Calculated properties

rVV10 predicts that a sheet of NbOBrI (-1.5% biaxial strain in its plane) (remark: doubtful) has a calculated energy band gap of 0.8 eV.
PBEsol gives CuAgLi4As2 in R3m (remark: doubtful: it includes the strain energy of another functional's geometry) a formation energy from the elements of -0.5 eV/atom.
PW91 gives Ni2PtSi6 in P-3m1 a density of states N(E) averaged over approximately E_F ± 0.2 eV of 0.299 states/eV per atom.
PBE+U gives CrLi5F8 in R-3m an average volume per atom of 10 Å^3/atom.
GW (G₀W₀@PBE) gives PbTe in P63/mmc (remark: doubtful: the step to a band edge, which was taken from another method's bands, may not hold here) a calculated energy band gap of 0.3 eV. Experimentally, PbTe (phase not stated) has a band gap of 0.3 eV (298 K, from conductivity slope or optical absorption edge, not stated which).
MACE-MPA-0 (machine-learned potential) predicts that Cr2InAgO8 in I-4 has an average volume per atom of 12 Å^3/atom.
PBEsol predicts that AlInPSb in Pmm2 has a lattice parameter along the a axis of 4.203 Å, a cell parameter along the b axis of 4.271 Å, a c-axis lattice parameter of 6.010 Å, a crystallographic density D_x of 4.533 g cm⁻³ and a mean NN distance of 2.522 Å.
PBEsol predicts that Al8Fe4Th in I4/mmm (-0.75% [110] uniaxial strain) has an average Poisson strain of 0.173 %.
LDA predicts that PbSi4C3Ge2 in P3m1 (remark: doubtful: it includes the strain energy of another functional's geometry) has a formation energy from the elements of 0.1 eV/atom.
r²SCAN predicts that a sheet of TiBr3 (-0.75% uniaxial strain along a shortest lattice vector) has a net magnetic moment μ of 0.2 Bohr magnetons per atom.
LDA predicts that ordered In0.25Ga0.75S in P3m1 has a hole conductivity effective mass (directional harmonic mean) of 0.348 m_0.
HSE06@PBE predicts that CdRbGeAs2 in P-1 (-3.6% [100] uniaxial strain) has a calculated minimum direct energy gap of 1.361 eV.
r²SCAN predicts that Al2GaN3 in Immm (-1% isotropic strain within the (001) plane) has a calculated energy band gap of 3.2 eV. In the lab, Al2GaN3 (alloy, P63mc) shows a band gap of 4.87 eV (film, optical transmittance and reflectance).
PW91 gives ZrGeSi2O8 in C2 a calculated energy band gap of 4.2 eV.
MACE-MPA-0 (machine-learned potential) gives a sheet of WS2 (+3% biaxial strain in its plane) a ΔE vs. the undeformed cell of 22.30 meV atom⁻¹ and a mean normal membrane stress (tension positive) of 3.621 N/m.
PBE predicts that InNi2Sb in Pmma has a lowest zone-centre optic mode frequency (negative when imaginary) of 59.79 cm⁻¹.
GFN1-xTB (tight binding) gives Si2GeN4 in P21/m an electron effective mass of 0.98 m_0.
PBE gives HfGeSi2O8 in P3m1 an average volume per atom of 21 Å^3/atom.
optB88-vdW predicts that 2H-WSSe in P63mc has an average volume per atom of 20 Å^3/atom.
PBE predicts that Pd4MnMgLi2 in R-3m (-3.6% isotropic strain within the (0001) plane) has a density of states N(E) averaged over approximately E_F ± 0.2 eV of 0.236 states/eV per atom, a spin polarisation of the electronic states near the Fermi level of -3.74 % and a largest local spin magnetic moment μ_spin of 3.960 μB.
LAK gives Cd2MgTe3 in P3m1 an average volume per atom of 37 Å^3/atom.
LDA (VWN) predicts that Bi2AlSc in R-3m has a density of states N(E) averaged over approximately E_F ± 0.2 eV of 0.567 states/eV per atom and a ⟨v_F⟩ of 5.000 10⁵ m/s.
PBEsol gives ordered In0.75Ga0.25P0.25As0.75 in Pm an average volume per atom of 26 Å^3/atom.
PBE gives Ga7Ni2Ca3 in R-3m an average volume per atom of 19 Å^3/atom.